First-principles data

crystal	space group	case	experiment	theory	result
Ge3Si2C	P3m1	-	-	r²SCAN	cell parameter a 3.693 Å; c-axis lattice parameter 18.48 Å; mass density 4.351 g/cc; average nearest-neighbor distance 2.189 Å; smallest first-neighbour distance of germanium 2.021 Å; d_max from Ge to its first coordination shell 2.458 Å
NbVO4	Pmc21	-	-	PBEsol	cell parameter a 3.001 Å; lattice constant b 4.920 Å; c-axis lattice parameter 9.608 Å; mass density 4.866 g/cc; average nearest-neighbor distance 1.923 Å
Sb2SSeTe	C2/m	-2% (100) biaxial strain	-	rev-vdW-DF2	cell parameter a 19.95 Å; lattice constant b 4.009 Å; c-axis lattice parameter 6.940 Å; mass density 5.795 g/cc; average nearest-neighbor distance 2.843 Å; smallest first-neighbour distance of tellurium 2.960 Å
ZrTi2NiSi4	Pm	-2.4% (001) biaxial strain	-	PBEsol	cell parameter a 4.814 Å; lattice constant b 3.623 Å; c-axis lattice parameter 6.951 Å; mass density 4.953 g/cc; average nearest-neighbor distance 2.387 Å; smallest first-neighbour distance of silicon 2.209 Å
Si8Ge3C3Sn2	Pm	-	-	r²SCAN	cell parameter a 6.453 Å; lattice constant b 3.659 Å; c-axis lattice parameter 12.31 Å; mass density 4.148 g/cc; average nearest-neighbor distance 2.144 Å; angle between the a and c axes of the conventional cell 99.56 degrees
Ag3Mn3VS8	R-3m	+0.75% (0001) biaxial strain	-	PBEsol	cell parameter a 6.813 Å; c-axis lattice parameter 19.08 Å; mass density 5.170 g/cc; average nearest-neighbor distance 2.440 Å; smallest first-neighbour distance of vanadium 2.382 Å; d_max from V to its first coordination shell 2.382 Å
IrGe4	P3_121	-1.5% (0001) biaxial strain	unstrained IrGe4 (P3121): a = 6.209, c = 7.779 Å (single crystal, 300 K, X-ray diffraction)	r²SCAN	cell parameter a 6.142 Å; c-axis lattice parameter 7.875 Å; mass density 9.349 g/cc; average nearest-neighbor distance 2.536 Å; smallest first-neighbour distance of iridium 2.518 Å; d_max from Ir to its first coordination shell 2.580 Å
gamma-manganese sulfide	P6_3mc	parallel spin configuration	MnS (wurtzite, P63mc): a = 3.985, c = 6.45 Å (298 K), density = 3.248 g/cm³	PBEsol	cell parameter a 3.936 Å; c-axis lattice parameter 6.337 Å; mass density 3.398 g/cc; average nearest-neighbor distance 2.397 Å
MgCdCl2	R-3m	-	-	rVV10	cell parameter a 3.599 Å; c-axis lattice parameter 29.80 Å; mass density 3.094 g/cc; average nearest-neighbor distance 2.771 Å; minimum Cd–neighbor distance d_min 3.566 Å
Ga3AlAs3Sb	R3m	+2.4% (0001) biaxial strain	-	HSE06	cell parameter a 4.193 Å; c-axis lattice parameter 39.81 Å; mass density 4.788 g/cc; average nearest-neighbor distance 2.490 Å; smallest first-neighbour distance of aluminum 2.531 Å; d_max from Al to its first coordination shell 2.665 Å
In2GeS4	I-4m2	-	-	r²SCAN	cell parameter a 5.410 Å; c-axis lattice parameter 10.34 Å; mass density 4.727 g/cc; average nearest-neighbor distance 2.551 Å; smallest first-neighbour distance of germanium 2.611 Å; d_max from Ge to its first coordination shell 2.705 Å
NiAl5	P-3m1	-	-	r²SCAN	cell parameter a 2.795 Å; c-axis lattice parameter 13.00 Å; mass density 3.654 g/cc; average nearest-neighbor distance 2.626 Å